WC predicts that Nb2PtAg3 (space group Pmm2) has a density of states within about 0.2 eV of the Fermi level of 0.479 states/eV per atom.
GGA-PBEsol gives tetragonal Rb2AgHoF6 (space group No. 87) a largest spin moment on one atom of 3.829 μB.
GGA-PBEsol predicts that monoclinic As3N5 (space group No. 15) (at 15 GPa) has a volume of 11.7 Å³ per atom.
GGA-PBEsol predicts that orthorhombic Ta2Nb3Ag (space group No. 65) has a bulk modulus of 185 GPa.
MVS gives tetragonal PdCu8 (space group No. 139) (remark: doubtful: the k-mesh, or the interpolation on it, may be too coarse) a density of states within about 0.2 eV of the Fermi level of 0.280 states/eV per atom.
vdW-DF2 predicts that orthorhombic gold(I) iodide (space group No. 63) has an energy of formation of -0.31 eV per atom. Experimentally, AuI (P42/ncm) has a formation enthalpy of 0.2 kcal/mol (298 K).
BEEF-vdW predicts that SrRuCoO6 (space group P-31m) has a net moment of 0.20 μB per atom.
HSE06 predicts that hexagonal CsNiF3 (space group P63/mmc) (spins ferromagnetic) has a largest spin moment on one atom of 1.762 μB. In experiments on CsNiF3 (P63/mmc), the ordered moment is 2.26 μB (for Ni, neutron diffraction).
LDA gives RbV2S2O (space group P4/mmm) a theoretical band gap of 0.00 eV.
rVV10 predicts that triclinic C8H6Cl4 (space group No. 2) (remark: doubtful) has a mean electron mass of 3.27 electron masses.
r²SCAN gives triclinic In2AlGaS4 (space group No. 1) a volume of 24.7 Å³ per atom.
GGA-PBEsol gives monoclinic Sr2Pb3O8 (space group No. 12) (on the lattice of Sr2Sn3O8) a theoretical smallest direct gap of 1.745 eV.
vdW-DF-cx gives In2Pb7 (space group P-31m) a theoretical band gap of 0.00 eV.
r²SCAN gives tetragonal Y2BiO2 (space group No. 139) (+2.4% uniaxial strain along [100]) (remark: doubtful) an energy relative to the unstrained cell of 2.161 meV/atom.
GGA-PBEsol predicts that AgCu3In3 (space group I4mm) has a volume of 17.0 Å³ per atom.
SevenNet-l3i5 (machine-learned potential) gives monoclinic InAl2GaSb3As (space group No. 6) (+1% biaxial strain in the (001) plane) an energy relative to the unstrained cell of 1.369 meV/atom and a mean in-plane stress, positive in tension of 0.722 GPa.